First-principles data

orthorhombic C2H10BGa (P212121)
functional: r²SCAN+rVV10
cell volume per atom: 9 Å3/atom
measured: volume 10.05 Å³/atom (220 K, diffraction)

hexagonal La3PdAl3Ge2 (P-62m)
functional: r2SCAN
average Bader volume of La: 22.7 Å^3
average Bader volume of Pd: 27.9 Å^3
average Bader volume of Al: 17.2 Å^3
average Bader volume of Ge: 28.9 Å^3

monoclinic Ba6AsS2Br3 (C2/m)
functional: HSE06
computed electronic band gap: 0.0 eV

monoclinic Mn3AlTe6 (Pm)
functional: r²SCAN+rVV10
incompressibility: 30 GPa